Calculated properties

compound & space group & case & functional & cell volume per atom [Å3/atom] & measured \\
\hline
Ru11Si5 & Pm-3m & - & r2SCAN & 13.1 & - \\
C$_{6}$Br$_{8}$O$_{4}$ & P-1 & at 3 gigapascals & r2SCAN+D4 & 18.3 & - \\
Si$_{3}$C$_{2}$Ge & Cm & biaxially strained by -1.5% in the (001) plane & LDA & 12.6 & - \\
SrHfPb2O6 & P4mm & - & PBEsol & 14.7 & - \\
NbSi$_{2}$O$_{6}$ & P-31m & [0001] axis strained uniaxially by +0.75% & SCAN+rVV10 & 9.1 & - \\
Ni$_{2}$Co$_{3}$Mo$_{5}$ & Cm & at 10 gigapascals & MACE-MPA-0 (machine-learned potential) & 12.6 & - \\
Ni$_{6}$Ti$_{7}$ & R-3m & biaxially strained by +1.5% in the (0001) plane & PET-OMat-S (machine-learned potential) & 13.9 & - \\
CuTa$_{5}$ & C2/m & - & PBEsol & 17.0 & - \\
C$_{16}$H$_{6}$N$_{4}$O$_{4}$ & P2$_{1}$ & at 4.5 gigapascals & r2SCAN+D3(BJ) & 8.9 & C16H6N4O4 (P21) at ambient pressure: volume 10.83 Å³/atom (100 K, diffraction) \\
Ni$_{4}$CoY$_{2}$Si$_{3}$ & P-4m2 & [100] axis strained uniaxially by -1% & PET-OMat-S (machine-learned potential) & 14.7 & - \\
Ag$_{4}$BaSe$_{3}$ & Cmcm & - & r2SCAN & 24.2 & - \\
Pd2Pt2Al & I4/mmm & - & MACE-MPA-0 (machine-learned potential) & 15.0 & - \\
MoW3Se7Te & P3m1 & - & rVV10 & 22.0 & - \\
SnGa$_{4}$Ca$_{5}$ & P4/mmm & - & HISS+SOC & 25.6 & - \\
PdNi & Cmcm & spins alternating (001) planes & PBEsol & 12.6 & - \\
PtHfS$_{3}$Te & P3m1 & [0001] axis strained uniaxially by +1.5% & r2SCAN+rVV10 & 23.2 & - \\
BiAgBa & P6$_{3}$/mmc & biaxially strained by +1.5% in the (11-20) plane & MACE-MPA-0 (machine-learned potential) & 34.4 & unstrained BiAgBa (P63/mmc): volume 32.39 Å³/atom (diffraction) \\
HgCdBeSe$_{3}$ & P3m1 & biaxially strained by +1% in the (0001) plane & HSE06 & 25.4 & - \\
InLiO$_{2}$ & R-3m & - & HSE06 & 13.4 & - \\
C$_{4}$H$_{8}$N$_{10}$S$_{8}$ & P-1 & - & vdW-DF2 & 14.6 & - \\
CoMoTaTi & F-43m & - & HSE06 & 14.7 & - \\
Ga$_{8}$CoLa$_{2}$ & P4/mmm & [100] axis strained uniaxially by -2% & PBEsol & 19.0 & - \\
Au$_{3}$BaSi & P4/nmm & - & SevenNet-0 (machine-learned potential) & 24.0 & - \\
PbZrSe3 & Pm-3m & - & r2SCAN & 28.4 & - \\
NbSn3S2Se6 & P2/m & -0.5% uniaxial strain along [001] & r2SCAN+rVV10 & 24.9 & - \\
Sn$_{2}$InCuO$_{6}$ & R3 & - & r2SCAN & 12.4 & - \\
HfAg$_{3}$NaS$_{4}$ & Ima2 & - & PBEsol & 23.7 & - \\
La$_{5}$BaS$_{8}$ & I-4 & - & SevenNet-0 (machine-learned potential) & 24.9 & - \\
Ti2P2O9 & P21/c & - & MACE-MPA-0 (machine-learned potential) & 16.2 & Ti2P2O9 (P-1): volume 14.88 Å³/atom (diffraction) \\
MnNi5Ga4 & P4/mmm & - & PBEsol & 11.8 & - \\
AlAgS$_{2}$ & R3m & - & PBEsol & 18.0 & AlAgS2 (P3m1): volume 18.14 Å³/atom (diffraction) \\
Fe$_{3}$OsTa$_{4}$ & P4/mmm & - & r2SCAN & 14.9 & - \\